Computed values

PbGe (space group Imm2, no. 44) was studied in DFT-LDA (remark: without LO-TO splitting), where its maximum zone-center phonon frequency (no LO-TO splitting) equals 234 1/cm. ScPdNi4 (space group F-43m, no. 216) (-1.5% uniaxial strain along [110]) was studied in DFT (PBEsol) (remark: without LO-TO splitting), where its maximum zone-center phonon frequency (no LO-TO splitting) equals 385 1/cm. Within SevenNet-0 (machine-learned potential), NbPt (space group Pmma, no. 51) (+0.8% uniaxial strain along [001]) (remark: without LO-TO splitting) is found to have a maximum zone-center phonon frequency (no LO-TO splitting) of 184 1/cm. Within PET-OMat-S (machine-learned potential), MoP2 (space group C2/m) (-3% biaxial strain in the (001) plane) (remark: without LO-TO splitting) is found to have a maximum zone-center phonon frequency (no LO-TO splitting) of 482 1/cm. Within DFT-LDA, PbZn3Se3Te (space group P3m1, no. 156) (remark: without LO-TO splitting) is found to have a maximum zone-center phonon frequency (no LO-TO splitting) of 225 1/cm. Within r2SCAN meta-GGA, 2H-germanium (-1.2% biaxial strain in the (11-20) plane) (remark: without LO-TO splitting) is found to have a maximum zone-center phonon frequency (no LO-TO splitting) of 302 1/cm. Experimentally, unstrained Ge (4-layer polytype, P63/mmc) has a highest zone-centre phonon of 299 cm⁻¹ (powder, Raman). Within r²SCAN+D3(BJ), SeO2 (selenium dioxide) (space group Pmc21, no. 26) (+2% uniaxial strain along [010]) (remark: without LO-TO splitting) is found to have a maximum zone-center phonon frequency (no LO-TO splitting) of 931 1/cm. RbYRuH6 (space group F-43m, no. 216) (on the lattice of KYRuH6) was studied in r2SCAN meta-GGA (remark: without LO-TO splitting), where its maximum zone-center phonon frequency (no LO-TO splitting) equals 1815 1/cm. GaB4P4Sb (space group Imm2, no. 44) was studied in HSE06 hybrid DFT (remark: without LO-TO splitting), where its maximum zone-center phonon frequency (no LO-TO splitting) equals 762 1/cm. BeHg2Zn2Te5 (space group R3m, no. 160) was studied in PET-OMat-S (machine-learned potential) (remark: without LO-TO splitting), where its maximum zone-center phonon frequency (no LO-TO splitting) equals 464 1/cm. Kr (krypton) (space group Pm-3n, no. 223) (at 3 GPa) was studied in r²SCAN+D3(BJ) (remark: without LO-TO splitting), where its maximum zone-center phonon frequency (no LO-TO splitting) equals 151 1/cm. Within DFT (PBEsol), HgZn5Te6 (space group P3m1, no. 156) (remark: without LO-TO splitting) is found to have a maximum zone-center phonon frequency (no LO-TO splitting) of 198 1/cm. SnGeSi4 (space group P3m1, no. 156) (at 2 GPa) was studied in r2SCAN meta-GGA (remark: without LO-TO splitting), where its maximum zone-center phonon frequency (no LO-TO splitting) equals 492 1/cm. ZrNiGe2 (space group P4/nmm, no. 129) was studied in DFT (PBEsol) (remark: without LO-TO splitting), where its maximum zone-center phonon frequency (no LO-TO splitting) equals 272 1/cm. Within PET-OMat-S (machine-learned potential), HfZrO4 (space group Pc) (remark: without LO-TO splitting) is found to have a maximum zone-center phonon frequency (no LO-TO splitting) of 735 1/cm. Within PET-OMat-S+D3(BJ) (machine-learned potential), InGa5P6 (space group P3m1, no. 156) (remark: without LO-TO splitting) is found to have a maximum zone-center phonon frequency (no LO-TO splitting) of 388 1/cm.